Computed values

Q: What does PBEsol give for trigonal CsAu3Se2 [P-3m1, No. 164] (in the unit cell of CsAu3S2)?
A: The θD from the mean sound velocity is 104.4 K.

Task: estimate the PBE result for hexagonal CdTe.
Answer: θD from the mean sound velocity 157.3 K
As measured, CdTe (F-43m) has a Debye temperature of 161 K (calorimetric, low-temperature heat capacity).

Task: estimate the r2SCAN result for tetragonal LaSc2S4Br [P4/mmm, No. 123].
Answer: θD from the mean sound velocity 253.8 K

Q: What does PBEsol give for tetragonal Zn5S3Se2 [I-4m2, No. 119]?
A: The θD from the mean sound velocity is 317.4 K.

Q: What does PBE give for monoclinic BaNCOCl [P21/m, No. 11]?
A: The θD from the mean sound velocity is 249.4 K.

Task: estimate the PBE result for orthorhombic LiTaO3 [Cmcm, No. 63].
Answer: θD from the mean sound velocity 276.1 K
Measurements on LiTaO3 (trigonal, R3c) find a Debye temperature of 527.6 K (298 K, from elastic constants, Hill average of measured adiabatic single-crystal elastic constants).

Task: estimate the PBE result for tetragonal Ag3Cu3N2 [P-4m2, No. 115].
Answer: θD from the mean sound velocity 246.6 K

Task: estimate the WC result for L12-ordered Fe3Au.
Answer: θD from the mean sound velocity 308.0 K